trigonal CuCdZn2O4 (space group No. 156) was studied in PBEsol+D3(BJ), where its DOS within ~0.2 eV of EF equals 0.538 states/eV per atom and its maximum atom-resolved spin moment equals 0.001 μB.
Within DFT-HSE06, cubic BaTiIrGa (space group No. 216) is found to have an average volume per atom of 19.2 Å³/atom.
orthorhombic Ti2NbCo8Al (space group No. 69) (+2% biaxial strain in the (001) plane) was studied in DFT-PBEsol, where its average volume per atom equals 11.8 Å³/atom.
hexagonal MoMnNi6 (space group No. 187) was studied in DFT-PBEsol, where its DOS within ~0.2 eV of EF equals 0.919 states/eV per atom, its spin polarization near the Fermi level equals 14.97 % and its maximum atom-resolved spin moment equals 3.274 μB.
Within DFT-PBEsol, Zr3GaC (space group Pm-3m) is found to have an average volume per atom of 17.8 Å³/atom.
LaLuAl2O6 (space group R32) was studied in DFT-PBEsol, where its theoretical minimum direct energy gap equals 4.909 eV.
Within DFT-PBEsol, cubic Na9AsTe3 (space group No. 221) is found to have a Poisson's ratio (Hill) of 0.244, a polycrystalline longitudinal sound velocity of 3.634 km s⁻¹, a S-wave velocity of the polycrystalline material of 2.115 km s⁻¹ and a θD^el of 227.6 K.
NbSn3Se8 (space group P-3m1) was studied in DFT-HSE06, where its DOS within ~0.4 eV of EF equals 0.155 states/eV per atom.
tetragonal Ag2ZnSiS4 (space group No. 82) was studied in PET-MAD-S 1.6 (machine-learned potential), where its B0 equals 63 GPa.
Within DFT-HSE06, L12 uranium trialuminide (+2.25% uniaxial strain along [001]) (remark: not the ground state; doubtful; without LO-TO splitting) is found to have a highest optical phonon frequency at Γ of 265 cm^-1.
Within DFT-PBEsol, MgScAl6 (space group P4/mmm) is found to have a ΔEf of -0.21 eV/atom.
Within CHGNet 0.3.0+D3(BJ) (machine-learned potential), tetragonal carbon dioxide (space group No. 136) is found to have an average volume per atom of 15.7 Å³/atom. When CO2 (Pa-3) is measured, the volume is 14.82 Å³/atom (150 K, diffraction).
Al5P4As (space group R-3m) was studied in DFT (LDA), where its average volume per atom equals 16.2 Å³/atom.
Within r2SCAN-L, Fe4Ni2InGa (space group P-4m2) (on the lattice of Fe4Ni2AlGa) is found to have a DOS within ~0.2 eV of EF of 0.479 states/eV per atom, a spin polarization near the Fermi level of -10.41 % and a maximum atom-resolved spin moment of 2.679 μB.
cubic CaPbGe2O6 (space group No. 225) was studied in DFT-r2SCAN, where its Poisson's ratio (Hill) equals 0.235, its polycrystalline longitudinal sound velocity equals 7.075 km s⁻¹, its S-wave velocity of the polycrystalline material equals 4.162 km s⁻¹ and its θD^el equals 618.8 K.
orthorhombic Ti5Ga6 (space group No. 65) was studied in DFT-r2SCAN, where its DOS within ~0.4 eV of EF equals 0.611 states/eV per atom.
Cs2InF5 (space group P4/mmm) (+0.75% biaxial strain in the (001) plane) was studied in DFT-r2SCAN, where its average volume per atom equals 23.8 Å³/atom.
gamma-manganese selenide was studied in TPSSh (remark: not the ground state), where its maximum atom-resolved spin moment equals 4.514 μB.
Within DFT-HSE06, orthorhombic CaMgTi4O10 (space group No. 38) (+0.5% uniaxial strain along [001]) is found to have a maximum distance from O to its first-shell neighbors of 2.142 angstrom.
Within DFT-r2SCAN, FeGaI6 (space group Cm) (remark: doubtful: it includes the strain energy of another functional's geometry) is found to have a ΔEf of -0.63 eV/atom.
Within SevenNet-l3i5 (machine-learned potential), tetragonal Cu4IrNiAl6 (space group No. 99) is found to have an average volume per atom of 13.2 Å³/atom.
Within DFT (LDA), trigonal VSn3Se8 (space group No. 164) (-0.75% biaxial strain in the (0001) plane) is found to have a DOS within ~0.4 eV of EF of 0.341 states/eV per atom, a spin polarization near the Fermi level of 59.38 % and a maximum atom-resolved spin moment of 1.434 μB.
Within SevenNet-l3i5 (machine-learned potential), Fe2Pd9Bi (space group I4/mmm) (I4/mmm order with 56% unlike pairs) is found to have an average volume per atom of 15.7 Å³/atom.
Within r2SCAN+rVV10, hexagonal FGT (space group No. 194) is found to have a second-order elastic constant C13 of 9.73 GPa, a second-order elastic constant C33 of 46.97 GPa, a second-order elastic constant C44 of 12.52 GPa, a maximum atom-resolved spin moment of 2.806 μB and a Poisson's ratio (Hill) of 0.295. When it is measured, the ordered moment is 1.625 μB (for Fe, saturation moment per Fe at 0 K).
Al5PtCo2 (space group I4/mmm) was studied in DFT-HSE06, where its ΔEf equals -0.49 eV/atom.
Within PET-OMat-S+D3(BJ) (machine-learned potential), trigonal Li2TeCl6 (space group No. 162) (P-31m order with 33% unlike pairs) is found to have a ΔEf of -1.08 eV/atom.
rhombohedral ordered Mg0.8Hg0.2S (space group No. 166) was studied in revTPSS, where its ΔEf equals -1.22 eV/atom.
Within N12, EuCl3 (space group P63/m) is found to have a DOS within ~0.2 eV of EF of 1.877 states/eV per atom, a spin polarization near the Fermi level of 96.13 % and a maximum atom-resolved spin moment of 6.259 μB.
hafnium lead carbide MAX phase was studied in DFT (LDA) (remark: doubtful: it includes the strain energy of another functional's geometry), where its ΔEf equals -0.73 eV/atom.
Within DFT-PBEsol, CaHOBr (space group P63mc) is found to have an average volume per atom of 16.8 Å³/atom.
triclinic Zn2In2GaGe (space group No. 2) (P-1 order with 33% unlike pairs) was studied in DFT-r2SCAN, where its ΔEf equals 0.11 eV/atom.
VWTa2C4 (space group R-3m) was studied in vdW-DF3-opt2, where its DOS within ~0.2 eV of EF equals 0.369 states/eV per atom.